Ti₂Dy₂O₇ (P2₁) / r2SCAN meta-GGA (remark: 4f moments left out) / net spin moment 0.00 μ_B/atom
Pb2Sb2O7 (Ima2) / r2SCAN meta-GGA / cell volume per atom 14.1 Å³/atom; vs lab value: volume = 13.93 Å³/atom (diffraction)
Pb4La4Ti7O24 (Cmce) / r2SCANh / E_f -3.10 eV atom⁻¹
Bi₂NbZr (P4mm) / r2SCAN+D4 / E_f -0.22 eV atom⁻¹
Bi₃SnSb₆ (R3m), wavelength: 633, thickness: 10 / r2SCAN+rVV10 / CIE b* -2 / metric chroma (C*) 3 / planar-surface αs 30 % / visible light transmittance of a film 10 nm thick 8 % / hyperbolic bandwidth 0.00 eV / reflectance contrast between polarisations at 633 nm 4 points
(NOF2)(BF4) (C2) / r2SCAN+rVV10 / modulus of rigidity 9 GPa / E-modulus 24 GPa
B₂AsP (I4̄2d), (0 0 1) slab / r2SCAN meta-GGA / surface energy σ 2.02 J m-2
Ga3Mo4TeSe10 (P321), no spin / r2SCAN+rVV10 / density 6.04 g/cc / cohesive energy 4.15 eV atom⁻¹